Calculated properties

In3Al2P3As2 (R3m, #160), (11-20) slab, 8.3 Å film by PBE -> CBM depth below vacuum 3.93 eV
Cd6S3TeSe2 (P31m, #157), (10-10) slab, 13.0 Å film by PBE -> CBM depth below vacuum 4.41 eV
WMoS3Te, two-dimensional crystal by PBEsol (remark: doubtful) -> CBM depth below vacuum 4.33 eV
YScN2 (P4/nmm, #129), (100) slab, 10.1 Å film by HSE06 -> CBM depth below vacuum 2.05 eV
CdCl2 (P-4m2, #115), two-dimensional crystal, 5 layers by PBE0@PBE -> CBM depth below vacuum 3.97 eV
SnGeO4 (Cmmm, #65), (010) slab, 6.6 Å film by HSE06@PBE -> CBM depth below vacuum 6.18 eV
BaS (P63/mmc, #194), (11-20) slab, 8.7 Å film by HSE06@PBE -> CBM depth below vacuum 1.62 eV [experiment: BaS (cubic, Fm-3m): electron affinity = 0.84 eV (800 K)]
In3AlGaN2Sb3 (Cm, #8), (010) slab, 8.0 Å film by PBE -> CBM depth below vacuum 4.24 eV
SnSSe (P63mc, #186), two-dimensional crystal, 2 layers by LDA (remark: doubtful) -> CBM depth below vacuum 6.09 eV
3R-MoSe2, two-dimensional crystal, 2 layers by LDA (remark: doubtful) -> CBM depth below vacuum 4.16 eV
InGa2Sb3 (P3m1, #156), (11-20) slab, 8.8 Å film by PBEsol -> CBM depth below vacuum 4.00 eV
Hg2AsI (R3m, #160), (11-20) slab, 6.7 Å film by LDA -> CBM depth below vacuum 4.17 eV
GeSiO4 (C2221, #20), (110) slab, 10.0 Å film by HSE06@PBE -> CBM depth below vacuum 3.95 eV
α-WO3 (P4/ncc, #130), (100) slab, 7.9 Å film by LDA -> CBM depth below vacuum 6.86 eV [experiment: WO3 (P21/c): electron affinity = 6.4 eV]
Ag2LiCl2Br (P3m1, #156), (11-20) slab, 5.8 Å film by PBE -> CBM depth below vacuum 4.22 eV
beta-MgCl2 (P-3m1, #164), two-dimensional crystal, 1 layer by r2SCAN+D3(BJ) -> CBM depth below vacuum 1.60 eV
InN, (11-20) slab, 7.1 Å film by PBEsol -> CBM depth below vacuum 4.89 eV [experiment: InN (P63mc): electron affinity = 5.8 eV]
Li2SnF6 (P-31m, #162), (10-10) slab, 17.5 Å film by r2SCAN -> CBM depth below vacuum 2.97 eV
zinc-blende CdTe (F-43m), (110) surface, 4.7 Å film by LDA -> CBM depth below vacuum 3.59 eV [experiment: CdTe (F-43m): electron affinity = 4.28 eV]
zinc-blende AlP (F-43m), (110) surface, 11.6 Å film by PBEsol -> CBM depth below vacuum 4.57 eV
MgSiO3 (C2/m), (100) surface, 18.8 Å film by HSE06@PBE -> CBM depth below vacuum 2.85 eV
ZnAl2P2I2, sheet by LAK (remark: doubtful) -> CBM depth below vacuum 3.02 eV
SnSiO4 (Cmmm, #65), (010) slab, 16.1 Å film by LDA -> CBM depth below vacuum 5.91 eV
TiTe2 (R3m, #160), two-dimensional crystal, 1 layer by rev-vdW-DF2 -> CBM depth below vacuum 5.33 eV
Ga2Al3AsSb4 (Imm2, #44), (100) slab, 4.3 Å film by LDA -> CBM depth below vacuum 4.23 eV
cotunnite-type PbF2, (010) slab, 7.7 Å film by PBE+rVV10L -> CBM depth below vacuum 2.23 eV
ST12 Ge, (001) slab, 10.5 Å film, hydrogen-capped by HSE06@PBE -> CBM depth below vacuum 3.63 eV
Al2GaAs3 (P3m1, #156), (11-20) slab, 8.0 Å film by PBEsol -> CBM depth below vacuum 4.26 eV
InGaAsSb (P3m1, #156), (11-20) slab, 8.7 Å film by LAK -> CBM depth below vacuum 3.73 eV
In2GaAsSb2 (Imm2, #44), (010) slab, 20.2 Å film by r2SCAN -> CBM depth below vacuum 4.60 eV
AlSb (F-43m), (110) surface, 8.8 Å film by r2SCAN -> CBM depth below vacuum 4.04 eV [experiment: electron affinity = 3.65 eV (single crystal, (110) face, photoelectric threshold minus gap)]
GaAlN2 (P3m1), (11-20) surface, 7.9 Å film by HSE06@PBE -> CBM depth below vacuum 3.15 eV